Simulation summary

At the PET-OMat-S (machine-learned potential) level, Fe4IrAl5 (P4/mmm) (+0.8% biaxial strain in the (001) plane) shows a volume of 12.3 Å³/atom.
At the MS-B86bl level, Al2 Co2 Cu1 Ti1 (Amm2) (remark: doubtful: it includes the strain energy of another functional's geometry) shows a formation energy of -0.45 eV/atom.
According to DFT-HSE06, Br1 Cd1 Cl1 F1 K1 (Cm) (remark: doubtful: it includes the strain energy of another functional's geometry) has an energy relative to the Pm order with 57% unlike pairs of 0.765 meV/atom.
At the r²SCAN+D4 level, C17H22B10 (P-1) (under 2 GPa) shows a volume of 8.1 Å³/atom. Experiment gives C17H22B10 (P-1) at ambient pressure a volume of 9.63 Å³/atom (293 K, diffraction).
According to DFT-PBEsol, NaCrS2 (P-3m1) (on the lattice of NaRhS2) has a shear modulus (Hill average) of 40.14 GPa, a Young's modulus (Hill average) of 99.91 GPa, an elastic constant C11 of 130.4 GPa, an elastic constant C12 of 39.13 GPa, an elastic constant C13 of 34.33 GPa and an elastic constant C33 of 112.5 GPa.
At the DFT (LDA) level, Ag1 Ba4 Ni1 O8 (Cmmm) shows a magnetic moment of 0.05 μB/atom.
At the GW (G₀W₀@r²SCAN) level, ordered Cd0.4Zn0.6Se0.6Te0.4 (R3m) (under 2 GPa) shows a computed smallest direct gap of 1.051 eV.
At the TM level, HgInAs (C2/m) (on the lattice of HgInSb) shows a density of states within about 0.2 eV of the Fermi level of 0.431 states/eV per atom.
According to DFT-HSE06, Al9 Ni1 Ru2 Ta4 (P4mm) ((001) biaxial strain, ε = -3%) has a volume of 14.9 Å³/atom.
At the DFT-r2SCAN level, Cl6 In1 Na3 (R-3) shows a formation energy of -1.81 eV/atom.
According to r²SCAN+rVV10, Mn2 O6 Ti1 Zn1 (R3) ((0001) biaxial strain, ε = +1.5%) has a volume of 10.2 Å³/atom.
According to PET-MAD-S 1.6+D3(BJ) (machine-learned potential), Au2 F12 Mg1 (P-4m2) has a formation energy of -1.45 eV/atom.
At the vdW-DF-C09 level, Ba1 Pb3 Pt1 (I4mm) shows a formation energy of -0.46 eV/atom.
At the PET-OMat-S (machine-learned potential) level, Co2Sn3 (R-3c) shows a formation energy of -0.02 eV/atom.
At the HISS+SOC level, C4 Cl4 S3 (P-1) (remark: doubtful) shows a hole mass (harmonic mean over directions) of 2.396 m_e.
At the DFT-PBEsol level, MnPt7Si2 (I4/mmm) (-1% uniaxial strain along [001]) shows a density of states within about 0.2 eV of the Fermi level of 0.439 states/eV per atom, a spin polarisation near the Fermi level of 10.06 %, a largest spin moment on one atom of 3.748 μB, an energy relative to the unstrained cell of 1.062 meV/atom and a uniaxial stress, positive in tension of -1.962 GPa.
According to DFT-HSE06, Ge1 Os2 P1 Y1 (I4mm) has a volume of 16.6 Å³/atom.
At the DFT-HSE06 level, K2 O1 (R-3m) shows a computed band gap of 1.72 eV.
According to r²SCAN+D3(BJ), Nb1 Pt4 Se8 Te2 (P3m1) ((0001) biaxial strain, ε = +1.6%) has a volume of 22.5 Å³/atom.
At the rVV10 level, C8H8I4 (P21/c) (+3% uniaxial strain along [010], other dimensions held) shows an electron effective mass of 1.90 m_e.
According to DFT-r2SCAN, InGa5B2P8 (R3m) (+0.8% uniaxial strain along [0001]) has a mean transverse strain of -0.158 %.
At the DFT-PBEsol level, double perovskite LiLa2NbO6 (uniaxially strained by +0.5% along [001]) (remark: doubtful) shows a hole mass (harmonic mean over directions) of 2.365 m_e.
At the SevenNet-0 (machine-learned potential) level, PbSn2Te3 (Immm) shows a volume of 33.8 Å³/atom.
At the DFT-r2SCAN level, Pd2PtNi3 (R-3m) shows a magnetic moment of 0.59 μB/atom.